Computed values

LDA run on WMoS2Se2 (Cm), under biaxial strain of +1.5% in the (100) plane, other dimensions fixed (remark: doubtful) finished: electron effective mass = 0.64 m_e
PBEsol run on SnGeO4 (P21/c), ε_biax = -1.6% in the (001) plane finished: ΔE vs. the undeformed cell = 7.182 meV per atom, mean in-plane stress (negative in compression) = -7.435 GPa
CHGNet 0.3.0 (machine-learned potential) run on FeNbO4 (Cmmm), under biaxial strain of +2% in the (001) plane, other dimensions fixed (remark: not the ground state) finished: ΔE vs. the undeformed cell = 10.15 meV per atom, mean in-plane stress (negative in compression) = 6.968 GPa
revPBE run on LiCuO2 (P3m1) finished: density of states within about 0.2 eV of the Fermi energy = 1.059 states/eV per atom, average electron speed at the Fermi level = 1.270 10⁵ m/s
BLYP run on B2 HgMn finished: density of states within about 0.4 eV of the Fermi energy = 0.628 states/eV per atom, largest local spin magnetic moment μ_spin = 3.842 μB [experiment: ordered moment 3.7 μB (powder, for Mn, neutron diffraction)]
HSE06 run on ZrSe2 (P-3m1) (remark: doubtful: the step to a band edge, which was taken from another method's bands, may not hold here) finished: calculated energy gap = 0.6 eV [experiment: band gap 1.18 eV]
PBEsol run on RuAl (P213) finished: enthalpy of formation = -0.5 eV atom⁻¹ [experiment: RuAl (Pm-3m): formation enthalpy -120 kJ/mol]
Stillinger-Weber (force field) run on HgZnSe2 (P3m1), using the HgZnS2 cell parameters (remark: without LO-TO splitting) finished: highest phonon wavenumber at q = 0 (without LO–TO splitting) = 357 cm^-1
PBE run on Fe2CoMn (R-3m) (remark: doubtful) finished: density of states within about 0.2 eV of the Fermi energy = 1.282 states/eV per atom, average electron speed at the Fermi level = 3.006 10⁵ m/s, spin polarization around the Fermi energy = -9.28 %, largest local spin magnetic moment μ_spin = 1.468 μB
r2SCAN run on V6BiN2 (P312) finished: calculated energy gap = 0.0 eV
PBE run on CoZn2Te3 (Imm2) finished: mass density = 5.615 g/cm^3, average nearest-neighbor distance = 2.600 Å, lattice constant a = 4.318 Å, cell length b = 12.91 Å, unit-cell edge length c = 6.073 Å, average distance from the Co site to its 4 nearest neighbors = 2.567 Å
PBE run on AuCu3-type LaPb3 finished: GH = 20.75 GPa, Young's modulus E in the Hill approximation = 54.34 GPa, elastic stiffness constant C11 = 66.57 GPa, elastic stiffness constant C12 = 37.86 GPa, elastic stiffness constant C44 = 26.57 GPa, Poisson's ratio from the Hill-averaged bulk and shear moduli = 0.309
rSCAN run on A15-type V3Ge finished: volume per atom = 13 Å3/atom [experiment: volume 13.55 Å³/atom (diffraction)]
MACE-MPA-0 (machine-learned potential) run on gamma'-MoC finished: enthalpy of formation = -0.1 eV atom⁻¹ [experiment: MoC (phase not stated): formation enthalpy -2 kcal/mol (298 K)]
PBEsol run on ScInN2 (P4/mmm) finished: calculated minimum vertical band gap = 0.875 eV
PBE+D3(BJ) run on Cs2AgInCl6 (Fm-3m), using the Cs2AgInBr6 cell parameters (remark: doubtful) finished: hole effective mass (harmonic mean over directions) = 0.846 m_e
PET-OMat-S (machine-learned potential) run on SrZrO3 (Pm-3m), under 20 GPa pressure finished: volume per atom = 13 Å3/atom [experiment: SrZrO3 (Pnma) at ambient pressure: volume 13.79 Å³/atom (diffraction)]
r2SCAN run on V2Ni2AgO8 (P21/c) finished: net spin moment = 0.4 μB per atom
rev-vdW-DF2 run on ScGe2SbTe5 (P3m1), ε_biax = +2% in the (0001) plane finished: volume per atom = 30 Å3/atom
HSE06 run on cubic perovskite NaNbO3 finished: calculated minimum vertical band gap = 3.530 eV [experiment: NaNbO3 (Pbcm): smallest direct gap 4.45 eV (295 K, spectroscopic ellipsometry)]
PBE run on Fe3C2Ge (P63/mmc) (remark: doubtful: it includes the strain energy of another functional's geometry) finished: enthalpy of formation = 0.2 eV atom⁻¹
SevenNet-0 (machine-learned potential) run on LiMgAlF6 (P-31c) finished: enthalpy of formation = -3.4 eV atom⁻¹
GW (G0W0@PBE) run on In3GaSe2S2 (P3m1) finished: calculated energy gap = 1.1 eV
HSE03 run on Ba3SeTe2 (P-6m2) finished: calculated minimum vertical band gap = 2.638 eV
PBEsol run on In2GaP3 (Imm2), under uniaxial strain of +1.6% in the [010] direction, other dimensions fixed finished: minimum optical phonon frequency ω_min at the Γ point (imaginary modes negative) = 66.82 cm^-1
rev-vdW-DF2 run on Ga2SeTe2 (R-3m) finished: volume per atom = 25 Å3/atom
PBE run on CsCl-type CuY finished: volume per atom = 21 Å3/atom
PBEsol run on InGaAsSb (Pmm2), under 2 GPa pressure finished: lattice constant a = 5.400 Å, cell length b = 5.426 Å, unit-cell edge length c = 3.020 Å, mass density = 7.153 g/cm^3, average nearest-neighbor distance = 2.777 Å, average distance from the Ga site to its 8 nearest neighbors = 3.011 Å
PBEsol run on Ge8SSe3Te4 (C2/m) (remark: doubtful: the gap is so narrow that the bands may be crossed or inverted) finished: calculated energy gap = 0.1 eV
PBEsol run on GaAlN2 (R-3m) (remark: without LO-TO splitting) finished: highest phonon wavenumber at q = 0 (without LO–TO splitting) = 755 cm^-1
SevenNet-l3i5 (machine-learned potential) run on Mn3CuF8 (P2/m) finished: minimum optical phonon frequency ω_min at the Γ point (imaginary modes negative) = -115.3 cm^-1
r2SCAN run on SnC (P63mc) finished: lattice constant a = 3.569 Å, unit-cell edge length c = 11.67 Å, mass density = 6.746 g/cm^3, average nearest-neighbor distance = 2.185 Å, shortest Sn–neighbor distance in the first coordination shell = 2.184 Å, longest center-to-vertex distance in the Sn coordination polyhedron = 2.192 Å